Calculated properties

Ba2NiWO6 in Fm-3m | HSEsol | computed band gap Eg: 4.5 eV; vs measured: band gap 3.2 eV (powder, UV-visible diffuse reflectance)
UAs2 in P4/nmm | r2SCAN0 | ΔEf: -1.3 eV per atom; vs measured: formation enthalpy -251 kJ/mol (298 K)
K3GdF6 in P21/c | HSE06 hybrid DFT | a: 6.393 Å | b-axis length: 6.647 Å | unit-cell edge length c: 11.059 Å | β angle: 124.06 °; vs measured: a = 6.376, b = 6.592 Å (single crystal, single-crystal X-ray diffraction, on the paper's own axes)
cubic cobalt diselenide in Pa-3, cubic | vdW-DF3-opt2 | longitudinal wave velocity vl: 5.21 km/s | transverse elastic wave velocity: 3.13 km/s | Debye temperature θD: 406 K; vs measured: Debye temperature 345 K (calorimetric, low-temperature specific heat)
cobalt gallate in Imma, orthorhombic | r2SCAN meta-GGA | cohesive energy E_coh: 4.93 eV per atom
NaCl-type uranium nitride | PET-OMat (a learned potential that was trained on PBE), at its own relaxed structure and not DFT's | volume: 14 A^3/atom; vs measured: volume 14.62 Å³/atom (diffraction)
lead(II) fluoride in Fm-3m, cubic | r2SCAN+D3 | optical dielectric constant: 3.19; vs measured: electronic permittivity 2.9 (fluorite, approximate value)
argyrodite-type Ag7AsS6 | r2SCANh | ΔEf: -0.2 eV per atom; vs measured: formation enthalpy -201.9 kJ/mol (powder, 298 K, EMF with solid electrolyte)